Simulation summary

| compound | space group | case | theory | remark | result | experiment |
|---|---|---|---|---|---|---|
| Pd<sub>5</sub>Ni | P4/mmm | (110) surface plane, d<sub>slab</sub> = 7.7 Å | HISS | - | work function 4.92 eV | - |
| M-yttrium orthotantalate | - | - | MACE-MPA-0+D3(BJ) (machine-learned potential) | - | shear modulus (Hill average) 73.30 GPa; Young's modulus (Hill average) 190.5 GPa; Poisson's ratio (Hill average) 0.299; longitudinal speed of sound in a polycrystal 5.864 km/s; transverse speed of sound in a polycrystal 3.139 km/s; elastic Debye temperature 450.7 K | YTaO4 (P2/c): Young's modulus 182 GPa (film, nanoindentation) |
| V5Cr4Zn | P4/mmm | (101) surface, 5.7 Å film | DFT (PBEsol) | - | density of states within about 0.2 eV of the Fermi level 1.220 states/eV per atom | - |
| MoPAs | C2/m | - | DFT (PBEsol) | - | elastic Debye temperature 520.5 K | - |
| WAs2 | C2/m | Au substituting for W, 1 in 12 | hybrid DFT (HSE06) | doubtful: it includes the strain energy of another functional's geometry | substitution energy 2.22 eV | - |
| Ga<sub>6</sub>Te<sub>2</sub>Se<sub>3</sub>S | Cm | free-standing 2D crystal, 1-layer slab | HSE06+D3(BJ) | - | calculated band gap 2.57 eV | - |
| TiRuIrAl | F-43m | - | MACE-MPA-0 (machine-learned potential) | - | formation energy -0.94 eV/atom | - |
| magnesium carbodiimide | R-3m | (10-10) surface plane, d<sub>slab</sub> = 7.5 Å | HISS | - | electron affinity 3.49 eV | - |